Computed values

- trigonal ScY3C2Se2(11-20) (No. 156), 7.3 Å thick film: GGA-PBEsol IP 3.57 eV
- NaCl-type gallium telluride, substitutional Br on the Te site (Br_Te), 1/27 substitution: GGA-PBEsol (remark: doubtful) density of electronic states g(E) within roughly 0.4 eV on either side of the Fermi level 0.460 states/eV per atom
- RbVO3 (Pbcm), (010) surface, 22.6 Å film: GGA-PBEsol theoretical Eg 2.76 eV; vs experiment: bulk RbVO3 (Pbcm): band gap 3.1 eV (powder, 295 K, diffuse reflectance)
- tetragonal Fe4RuZr5(1 0 1) (No. 123), 9.3 Å thick film: PET-OMat-S (machine-learned potential) surface energy σ 2.22 J m⁻²
- MgRh2Si (Cmcm), neutral Si vacancy, 24-atom cell, from the pure elements: r2SCAN meta-GGA ΔEf 3.40 eV
- In3Al5PAs7 (Pm), neutral As-on-In antisite (site 2 of 3), 32-atom cell: HSE06 hybrid DFT theoretical widest band gap in the vicinity of the Fermi level 0.458 eV, theoretical highest occupied to lowest unoccupied eigenvalue gap 0.458 eV
- Zr5Ga3 (I4/mcm), (101) surface, 11.9 Å film: r2SCAN meta-GGA density of electronic states g(E) within roughly 0.2 eV on either side of the Fermi level 1.104 states/eV per atom
- MgLaY (I4mm): r2SCAN meta-GGA lattice parameter a 3.847 Å, unit-cell edge length c 12.87 Å
- trigonal Al4N2PAs(11-20) (No. 156), 8.8 Å thick film: DFT-LDA IP 4.94 eV
- monoclinic Ga2InP3 (No. 5), neutral In on the Ga site (In_Ga) (site 2 of 2), 36-atom host supercell: GW (G0W0 from r2SCAN) (remark: doubtful: the k-mesh, or the interpolation on it, may be too coarse) theoretical widest band gap in the vicinity of the Fermi level 1.928 eV, theoretical highest occupied to lowest unoccupied eigenvalue gap 1.928 eV
- hexagonal InZnSc(10-10) (No. 189), 13.1 Å thick film: HSE06 hybrid DFT work function Φ 4.00 eV
- orthorhombic ZnRu2La5 (No. 69), neutral Ru vacancy (V_Ru), 32 atoms per supercell, pure elements as reference: GGA-PBEsol (remark: doubtful: it relaxed to a cell whose proportions differ from the given one's by over 8%) ΔEf 1.10 eV